First-principles data

N12 run on Cd4Zn2Se5Te [No. 156], at 1 GPa finished: average volume per atom = 26.9 Å³ per atom
HSE06 run on AgInSeTe [Cc] finished: highest Gamma-point phonon wavenumber of the calculated cell = 201.4 1/cm
ωB97X run on BaCa2As2 [No. 164] finished: calculated smallest direct gap = 6.516 eV
WC run on L12 MnPt3 [Pm-3m] finished: net magnetization = 1.06 μB per atom; vs lab value: saturation moment per atom 1.01 μB
WC run on Na2YScS4 [No. 10] finished: calculated bandgap energy = 1.81 eV
WC run on LaNiSn2Ge [No. 107] finished: calculated bandgap energy = 0.00 eV
GLLB-SC run on Rb2PtS2 [No. 71] finished: calculated smallest direct gap = 2.968 eV
r²SCAN run on MgZn4Se2Te3 [No. 119], +2.4% uniaxial strain along [001] finished: strain energy = 2.005 meV/atom, σ (uniaxial, tension positive) = 1.023 GPa
r²SCAN run on Cu3Ag [No. 139] (remark: without LO-TO splitting) finished: ω_max(Γ) = 224 1/cm
LDA run on GaGeSb [No. 166] finished: ΘD (elastic) = 272.6 K
r²SCAN run on CaGaGeH [No. 156] finished: calculated bandgap energy = 0.72 eV
PBEsol run on PtCuZn [No. 107] finished: average volume per atom = 13.1 Å³ per atom